| crystal | symmetry | functional | result | expt. |
|---|---|---|---|---|
| stibnite-type Bi2S3 | - | HSE06 hybrid DFT | calculated band gap 2.02 eV | band gap 1.3 eV (orthorhombic) |
| CoIr3Be3 | R-3 | r2SCAN meta-GGA | net magnetic moment 0.34 μB per atom | - |